Computed values

hexagonal La5Pb3Cl (P63/mcm, no. 193), Si-for-Pb substitution (Si_Pb), sublattice concentration 1/12
functional: PBEsol
calculated E_LUMO − E_HOMO: 0.000 eV

rhombohedral TiTaC2 (R-3m, no. 166), vanadium-for-Ta substitution, sublattice concentration 1/8
functional: PBE
DOS within ~0.4 eV of E_F: 0.310 states/eV per atom

orthorhombic ordered Mg0.2Zn0.8S (Imm2, no. 44)
functional: PET-OMat-S (machine-learned potential)
mean atomic volume: 20.8 A^3/atom

orthorhombic ordered Ga0.2Al0.8P(100) surface (Imm2, no. 44), film 5.8 angstroms in thickness
functional: revPBE+D3(BJ)
electron affinity: 5.07 eV

moganite (SiO2) (C2/c), (001) surface, 13.7 Å film
functional: PBEsol
surface energy: 2.20 J m⁻²
experiment: SiO2 (amorphous): mean surface energy 0.259 J/m² (296 K, surface in air, HF solution calorimetry)

cubic MnGe(001) surface (P213, no. 198), film 4.6 angstroms in thickness
functional: LDA
vacuum work function: 4.66 eV

rhombohedral HfNbC2(11-20) surface (R-3m, no. 166), film 6.4 angstroms in thickness
functional: SevenNet-0 (machine-learned potential)
surface energy: 2.89 J m⁻²

monoclinic PdAu4Cu3Sn4 (C2/m, no. 12), neutral Sn on the Cu site (Sn_Cu) (site 1 of 3), pure-element reservoirs, 36-atom supercell
functional: r²SCAN
remark: doubtful
energy of formation: 0.82 eV

SiP, neutral Si-on-P antisite (site 3 of 3) in a sheet, 36-atom cell
functional: r²SCAN
cell spin magnetic moment: 1 Bohr magnetons
maximum spin magnetic moment on a single atom: 0.233 Bohr magnetons

orthorhombic CrSBr (Pmmn, no. 59)
functional: rev-vdW-DF2
mean atomic volume: 22.0 A^3/atom

TiMoTe4, Bi-for-Ti substitution (Bi_Ti) in a sheet, 25% Bi-doped
functional: PBEsol
distance between the outermost atomic planes: 4.513 angstrom
average nearest-neighbor distance at the 8-coordinate dopant site: 3.090 angstrom
relative change in area per atom: 2.142 %

L10 NiPt (P4/mmm)
functional: LDA
DOS within ~0.2 eV of E_F: 1.633 states/eV per atom
average v_F: 2.967 10⁵ m/s
DOS spin polarization near E_F: -52.65 %
maximum spin magnetic moment on a single atom: 0.728 Bohr magnetons
experiment: Ni0.5Pt0.5 (alloy, Fm-3m): ordered moment 0.28 μB (for Ni, magnetic diffuse neutron scattering)

α-quartz GeO2 (P3121), (0001) surface, 9.5 Å film
functional: PBEsol
calculated bandgap energy: 3.33 eV
experiment: bulk GeO2 (hexagonal, quartz type, P3121): band gap 6.6 eV

Cs2TeI6 (Fm-3m), Sb substituting for Te, 1 in 4
functional: PET-MAD-S 1.6 (machine-learned potential)
substitution energy: -0.55 eV

tetragonal RuNiSi2 (P4/mmm, no. 123)
functional: revPBE
DOS within ~0.4 eV of E_F: 0.370 states/eV per atom

trigonal Al2NP(11-20) surface (P3m1, no. 156), film 8.7 angstroms in thickness
functional: PBEsol
electron affinity: 4.03 eV

2H-CuScO2 (P63/mmc), (11-20) surface, 8.0 Å film
functional: PBEsol
average nearest-neighbor distance: 1.873 angstrom
film thickness (nucleus to nucleus): 6.286 angstrom
minimum atomic pair distance r_min: 1.807 angstrom

trigonal HfSSe (P-3m1, no. 164), freestanding sheet, N = 2 layers
functional: PBE
remark: doubtful
E_vac − E_VBM: 5.97 eV

Au5Sb (R32), neutral Sb-on-Au antisite (next to 9 Au and 3 Sb), 24-atom cell
functional: PBEsol
average outward breathing displacement of the defect's nearest neighbours: 0.061 angstrom
largest displacement magnitude among host-lattice atoms: 0.311 angstrom

zinc-blende BP (F-43m), (110) surface, 20.8 Å film
functional: HSE06
electron affinity: 4.84 eV

orthorhombic TiVS2(010) surface (Pmc21, no. 26), film 11.6 angstroms in thickness
functional: PET-MAD-S 1.6 (machine-learned potential)
surface energy: 1.72 J m⁻²

monoclinic ordered BiSbSe1.5Te1.5 (Cm, no. 8)
functional: MACE-MPA-0+D3(BJ) (machine-learned potential)
remark: without LO-TO splitting
maximum zone-center phonon frequency (no LO-TO splitting): 179 cm⁻¹

orthorhombic ordered Zr0.25Ti0.75Si2 (Amm2, no. 38)
functional: r²SCAN
DOS within ~0.4 eV of E_F: 0.264 states/eV per atom

HfTa2C3, (001) thin film, approximately 10 Å thick, {110} in cubic notation
functional: PBEsol
vacuum work function: 4.20 eV